{"compound": "cubic GaNi₂Ta", "space_group": "Fm-3m", "method": "PBEsol", "volume [Å³ per atom]": 12.9, "expt.": "volume 13.05 Å³/atom (diffraction)"}